## Nb2Co5NiAl4 in I4/mmm, no. 139
DFT (r2SCAN) results
density ρ: 7.348 g/cm^3
average nearest-neighbor distance ⟨d_NN⟩: 2.468 Å
a-axis length: 3.933 Å
c-axis length: 18.91 Å
average distance from the Nb site to its 12 nearest neighbors: 2.718 Å

## Y2CoWO6 in R-3, no. 148
DFT-PBEsol results
density ρ: 7.535 g/cm^3
average nearest-neighbor distance ⟨d_NN⟩: 2.038 Å
a-axis length: 5.625 Å
c-axis length: 12.46 Å
average distance from the W site to its 6 nearest neighbors: 1.986 Å

## SrMgZn2In2 in P-3m1, no. 164
DFT (r2SCAN) results
density ρ: 5.516 g/cm^3
average nearest-neighbor distance ⟨d_NN⟩: 2.875 Å
a-axis length: 4.628 Å
c-axis length: 7.665 Å
average distance from the Zn site to its 7 nearest neighbors: 2.920 Å

## LaPdGa2Si in I4mm, no. 107
DFT (r2SCAN) results
density ρ: 7.059 g/cm^3
average nearest-neighbor distance ⟨d_NN⟩: 2.584 Å
a-axis length: 4.303 Å
c-axis length: 10.49 Å
average distance from the Ga site to its 4 nearest neighbors: 2.590 Å

## MoAg4 in I4/m, no. 87
DFT (r2SCAN) results
density ρ: 10.04 g/cm^3
average nearest-neighbor distance ⟨d_NN⟩: 2.902 Å
a-axis length: 6.535 Å
c-axis length: 4.086 Å
average distance from the Ag site to its 12 nearest neighbors: 2.912 Å

## Y2Zn2Cu in C2/m, no. 12
DFT-PBEsol results
density ρ: 6.213 g/cm^3
average nearest-neighbor distance ⟨d_NN⟩: 2.635 Å
a-axis length: 9.775 Å
b: 4.362 Å
c-axis length: 10.42 Å
∠(a, c) of the conventional cell: 116.5 degrees

## Al4S2Se3Te in Pm
rev-vdW-DF2 results
density ρ: 3.934 g/cm^3
average nearest-neighbor distance ⟨d_NN⟩: 2.393 Å
a-axis length: 6.490 Å
b: 3.674 Å
c-axis length: 9.503 Å
∠(a, c) of the conventional cell: 92.18 degrees

## Ce3GeN in Pm-3m, no. 221
DFT-PBEsol results
density ρ: 7.938 g/cm^3
average nearest-neighbor distance ⟨d_NN⟩: 2.563 Å
a-axis length: 4.734 Å
average distance from the Ce site to its 2 nearest neighbors: 2.367 Å

## Fe3Pt in P4/mmm
DFT-PBEsol results
density ρ: 12.17 g/cm^3
average nearest-neighbor distance ⟨d_NN⟩: 2.483 Å
a-axis length: 2.873 Å
c-axis length: 5.993 Å
average distance from the Pt site to its 8 nearest neighbors: 2.617 Å

## LiAg2TaSe4 in P222, no. 16
DFT (r2SCAN) results
density ρ: 5.690 g/cm^3
average nearest-neighbor distance ⟨d_NN⟩: 2.527 Å

## CuFeO2 in C2/m, no. 12
DFT-PBEsol results
density ρ: 5.754 g/cm^3
average nearest-neighbor distance ⟨d_NN⟩: 1.857 Å
a-axis length: 5.283 Å
b: 2.910 Å
c-axis length: 5.961 Å
∠(a, c) of the conventional cell: 107.5 degrees
observed: b = 3.04 Å (4 K, neutron powder diffraction, on the paper's own axes); CuFeO2 (delafossite, R-3m): density = 5.52 g/cm³ (synthetic)

## Ir4Zn3Sn in I4/mmm, no. 139
DFT (r2SCAN) results
density ρ: 15.68 g/cm^3
average nearest-neighbor distance ⟨d_NN⟩: 2.618 Å
a-axis length: 4.337 Å
c-axis length: 12.20 Å
average distance from the Ir site to its 14 nearest neighbors: 2.827 Å

## Zr2WAl2 in P4/mbm
DFT (r2SCAN) results
density ρ: 7.538 g/cm^3
average nearest-neighbor distance ⟨d_NN⟩: 2.649 Å
a-axis length: 7.022 Å
c-axis length: 3.755 Å
average distance from the Al site to its 9 nearest neighbors: 2.770 Å

## Mg4Nb2O9 in P63/m
hybrid DFT (HSE06) results
density ρ: 4.290 g/cm^3
average nearest-neighbor distance ⟨d_NN⟩: 1.925 Å
a-axis length: 5.208 Å
c-axis length: 14.08 Å
mean first-shell distance at the Mg site: 2.343 Å

## Ti4Co2AuIn4 in P2/m, no. 10
DFT (r2SCAN) results
density ρ: 8.347 g/cm^3
average nearest-neighbor distance ⟨d_NN⟩: 2.585 Å
a-axis length: 7.162 Å
b: 3.087 Å
c-axis length: 8.723 Å
∠(a, c) of the conventional cell: 95.15 degrees

## CaAg6Ge2 in P4/mmm
DFT (r2SCAN) results
density ρ: 8.050 g/cm^3
average nearest-neighbor distance ⟨d_NN⟩: 2.704 Å
a-axis length: 4.358 Å
c-axis length: 9.044 Å
average distance from the Ge site to its 5 nearest neighbors: 2.576 Å

## ZnInPS in R3m, no. 160
DFT-PBEsol results
density ρ: 4.490 g/cm^3
average nearest-neighbor distance ⟨d_NN⟩: 2.389 Å
a-axis length: 4.006 Å
c-axis length: 19.42 Å
average distance from the S site to its 4 nearest neighbors: 2.453 Å

## Cs4AuH3 in Fmmm, no. 69, Fmm2 order
hybrid DFT (HSE06) results
density ρ: 3.975 g/cm^3
average nearest-neighbor distance ⟨d_NN⟩: 3.274 Å
a-axis length: 9.610 Å
b: 13.41 Å
c-axis length: 18.97 Å

## VAg5Zn4 in P4/mmm, no. 123
DFT (r2SCAN) results
density ρ: 9.018 g/cm^3
average nearest-neighbor distance ⟨d_NN⟩: 2.773 Å
a-axis length: 2.860 Å
c-axis length: 19.18 Å
average distance from the V site to its 12 nearest neighbors: 2.855 Å

## WBi2 in I4/mcm
DFT (r2SCAN) results
density ρ: 13.91 g/cm^3
average nearest-neighbor distance ⟨d_NN⟩: 2.965 Å
a-axis length: 7.136 Å
c-axis length: 5.644 Å
average distance from the Bi site to its 5 nearest neighbors: 3.067 Å

## MoRu in Pm-3m, no. 221
DFT (r2SCAN) results
density ρ: 10.95 g/cm^3
average nearest-neighbor distance ⟨d_NN⟩: 2.687 Å
a-axis length: 3.103 Å
average distance from the Mo site to its 8 nearest neighbors: 2.687 Å

## PbSn2S3 in Immm, no. 71
DFT (r2SCAN) results
density ρ: 5.937 g/cm^3
average nearest-neighbor distance ⟨d_NN⟩: 2.901 Å
a-axis length: 4.144 Å
b: 5.867 Å
c-axis length: 12.44 Å
average distance from the S site to its 6 nearest neighbors: 2.933 Å

## Mg3NbIr4 in Cmmm, no. 65
DFT (r2SCAN) results
density ρ: 12.84 g/cm^3
average nearest-neighbor distance ⟨d_NN⟩: 2.682 Å

## CdZn5 in P-62m, no. 189
DFT (r2SCAN) results
density ρ: 7.838 g/cm^3
average nearest-neighbor distance ⟨d_NN⟩: 2.727 Å
a-axis length: 4.944 Å
c-axis length: 4.396 Å
average distance from the Cd site to its 12 nearest neighbors: 2.853 Å